- LiO in P42/mnm, at 6 GPa: GGA-PBEsol (remark: without LO-TO splitting) highest Γ-point phonon frequency 888 cm-1 [observed: LiO (P63/mmc) at ambient pressure: highest zone-centre phonon = 790 cm⁻¹ (powder, Raman)]
- YNiB₂ in Amm2, No. 38, uniaxially strained by +2.25% along [100]: HSEsol (remark: without LO-TO splitting) highest Γ-point phonon frequency 1034 cm-1
- LiZrPtGa in F4̄3m, No. 216: GGA-PBEsol (remark: without LO-TO splitting) highest Γ-point phonon frequency 389 cm-1
- MnNb2O6 in C2/m: GGA-PBEsol (remark: without LO-TO splitting) highest Γ-point phonon frequency 808 cm-1
- CrB-type YCo in Cmcm, No. 63: GGA-PBEsol (remark: without LO-TO splitting) highest Γ-point phonon frequency 261 cm-1
- Sc₄PAsBi₂ in P2/m, No. 10, under 1.5 GPa: MACE-MPA-0 (machine-learned potential) (remark: without LO-TO splitting) highest Γ-point phonon frequency 316 cm-1
- InGa4P5 in R3m: GGA-PBEsol (remark: without LO-TO splitting) highest Γ-point phonon frequency 382 cm-1
- SnSi3 in P-4m2, at 1 GPa: GGA-PBEsol (remark: without LO-TO splitting) highest Γ-point phonon frequency 462 cm-1
- Ti4NiZn in P4/mmm: PET-OMat-S (machine-learned potential) (remark: without LO-TO splitting) highest Γ-point phonon frequency 280 cm-1
- Mn2N in P63/mmc, at 6 GPa: HSE (remark: without LO-TO splitting) highest Γ-point phonon frequency 644 cm-1
- Mg₄ZnCdAs₄ in Cm, No. 8: GGA-PBEsol (remark: without LO-TO splitting) highest Γ-point phonon frequency 279 cm-1
- CsSnH₂Br in Cm, No. 8: PET-MAD-S 1.6 (machine-learned potential) (remark: without LO-TO splitting) highest Γ-point phonon frequency 1617 cm-1
- CdPb₂Se₃ in P3̄m1, No. 164, fixed MgPb₂Se₃ cell: r²SCAN (remark: without LO-TO splitting) highest Γ-point phonon frequency 162 cm-1
- V6TaMo in P4/mmm: PET-OMAD-S (machine-learned potential) (remark: without LO-TO splitting) highest Γ-point phonon frequency 278 cm-1
- AgAlSnS₄ in I4̄, No. 82, (001)-plane biaxial strain: +1.6%: r²SCAN (remark: without LO-TO splitting) highest Γ-point phonon frequency 449 cm-1
- Ca₃MgCu₂ in P4/mmm, No. 123, (100)-plane biaxial strain: +0.5%: PET-OMat-S (machine-learned potential) (remark: without LO-TO splitting) highest Γ-point phonon frequency 194 cm-1
- graphite (C) in P6₃/mmc, No. 194, uniaxially strained by -1% along [11̄00]: DFT-LDA (remark: without LO-TO splitting) highest Γ-point phonon frequency 1651 cm-1 [observed: unstrained C (graphite, P63/mmc): highest zone-centre phonon = 1588 cm⁻¹ (E2u intralayer mode, IR active, infrared reflectance)]
- CaZnPb in P6₃mc, No. 186, under 0.5 GPa: r²SCAN (remark: without LO-TO splitting) highest Γ-point phonon frequency 213 cm-1
- BaAgSeF in P4/nmm, No. 129, +3% [100] uniaxial strain, lateral dimensions fixed: GGA-PBEsol (remark: without LO-TO splitting) highest Γ-point phonon frequency 252 cm-1
- Cd₃HgTl₄Cl₄ in I4̄2m, No. 121: GGA-PBEsol (remark: without LO-TO splitting) highest Γ-point phonon frequency 113 cm-1
- GaGeSb in P-3m1: SevenNet-l3i5 (machine-learned potential) (remark: without LO-TO splitting) highest Γ-point phonon frequency 221 cm-1
- Sc₂GaAl₃N₆ in P3m1, No. 156: r²SCAN (remark: without LO-TO splitting) highest Γ-point phonon frequency 791 cm-1
- Mg3RhGa2 in Immm: HSEsol (remark: doubtful: it relaxed to a cell whose proportions differ from the given one's by over 8%; without LO-TO splitting) highest Γ-point phonon frequency 299 cm-1
- SrPbWMoO8 in I-4, on the lattice of BaSrWMoO8: PET-OMat-S (machine-learned potential) (remark: without LO-TO splitting) highest Γ-point phonon frequency 849 cm-1
- CuHg₂InSe₄ in I4̄, No. 82: BEEF-vdW (remark: without LO-TO splitting) highest Γ-point phonon frequency 191 cm-1
- 1T-HfSe2 in P-3m1, +0.8% uniaxial strain along [1-100]: vdW-DF3-opt1 (remark: without LO-TO splitting) highest Γ-point phonon frequency 215 cm-1
- In₃BP₄ in P4̄m2, No. 115: PET-OMAD-S (machine-learned potential) (remark: without LO-TO splitting) highest Γ-point phonon frequency 572 cm-1
- HgIn₄As₄S in R3m, No. 160, fixed HgIn₄P₄S cell: SevenNet-0+D3(BJ) (machine-learned potential) (remark: without LO-TO splitting) highest Γ-point phonon frequency 338 cm-1
- Be₂Sn₂P₃As in C2, No. 5, (001)-plane biaxial strain: -2.4%: r²SCAN (remark: without LO-TO splitting) highest Γ-point phonon frequency 608 cm-1
- Zn2BN2Cl in C2/c: r²SCAN (remark: without LO-TO splitting) highest Γ-point phonon frequency 1717 cm-1
- Au₂Al in P2₁/m, No. 11: HSE (remark: without LO-TO splitting) highest Γ-point phonon frequency 290 cm-1
- CdZn₂S₃ in I4̄m2, No. 119: GGA-PBEsol (remark: without LO-TO splitting) highest Γ-point phonon frequency 317 cm-1